| compound | symmetry | case | theory | result | lab value |
|---|---|---|---|---|---|
| tetragonal Bi₂GeTe₄ | I4̄m2 | - | r²SCAN | volume 33.6 Å³/atom | Bi2GeTe4 (R-3m): volume 29.61 Å³/atom (diffraction) |
| MgB2GeO6 | R-3 | at 4 GPa | GGA-PBEsol | median energy of the optical transitions 11.61 eV | - |